DFT results

tetragonal intermetallic La₂Pd₂Cd [No. 127]; GGA-PBE; mean atomic volume: 25.1 Å³ per atom
hexagonal intermetallic LaHg₂ [No. 191], (0001) plane strained biaxially by -3%; r²SCAN (remark: without LO-TO splitting); highest Γ-point phonon frequency: 137 1/cm
rhombohedral lithium copper bismuth sulfide LiCuBi₂S₆ [No. 146]; MACE-MPA-0 (machine-learned potential); formation enthalpy: -0.19 eV per atom
α-Si3N4 [P31c], +2.4% biaxial strain in the (10-10) plane; HSE06@PBE; calculated Eg^dir: 6.071 eV [observed: unstrained Si3N4 (P31c): optical gap = 5.6 eV (powder, diffuse reflectance edge)]
tetragonal intermetallic Ag₆InSn [No. 123], (001) plane strained biaxially by -4.5%; MACE-MPA-0 (machine-learned potential); strain energy: 18.04 meV per atom; average of the two in-plane principal stresses (tension taken as positive): -3.899 GPa
monoclinic ordered Sn₀.₅Si₀.₅Ge₄C [No. 8], (010) plane strained biaxially by +0.8%; GFN1-xTB (tight binding); density of states within about 0.4 eV of the Fermi energy: 0.359 states/eV per atom; strain energy: 1.213 meV per atom; average of the two in-plane principal stresses (tension taken as positive): 0.921 GPa
Cd5ZnS5Se [P31m]; PBEsol+D3; formation enthalpy: -0.69 eV per atom
monoclinic niobium molybdenum selenide NbMoSe₄ [No. 11]; PBE+D3(BJ); mean atomic volume: 20.6 Å³ per atom
cubic cesium silver bismuth fluoride Cs₂AgBiF₆ [No. 225]; GGA-PBEsol (remark: doubtful); min. optical phonon freq. at Γ (imag. as negative): 17.50 1/cm
orthorhombic hafnium molybdenum oxide HfMo₃O₈ [No. 71]; SevenNet-l3i5 (machine-learned potential) (remark: without LO-TO splitting); highest Γ-point phonon frequency: 756 1/cm
monoclinic iridium cobalt nickel silicide Ir₂CoNi₅Si₈ [No. 6], P = 3 GPa; GGA-PBE; unit-cell parameter a: 5.242 Å; lattice constant b: 3.314 Å; unit cell dimension c: 11.63 Å; calculated density: 7.905 g/cm³; average nearest-neighbor distance ⟨dNN⟩: 2.298 Å; smallest first-neighbour distance of cobalt: 2.251 Å
cubic ordered Al₀.₅Ga₀.₅P [No. 216]; PET-OMAD-S (machine-learned potential); energy relative to the P4̄m2 ordering: -1.228 meV per atom
monoclinic tungsten vanadium selenide WVSe₄ [No. 14], ISPIN = 1; RPBE (remark: doubtful: it includes the strain energy of another functional's geometry); ΔE with respect to the FM-initialized state: 135.4 meV per V atom
hexagonal lanthanum yttrium silicide La₂Y₂Si₃ [No. 187], P = 4.5 GPa; r²SCAN; mean atomic volume: 29.3 Å³ per atom
orthorhombic intermetallic Pd₅Al₃ [No. 55], (010) plane strained biaxially by +3%; r²SCAN; density of states within about 0.4 eV of the Fermi energy: 0.341 states/eV per atom
rhombohedral scandium indium oxide ScInO₃ [No. 155]; GGA-PBE (remark: without LO-TO splitting); highest Γ-point phonon frequency: 591 1/cm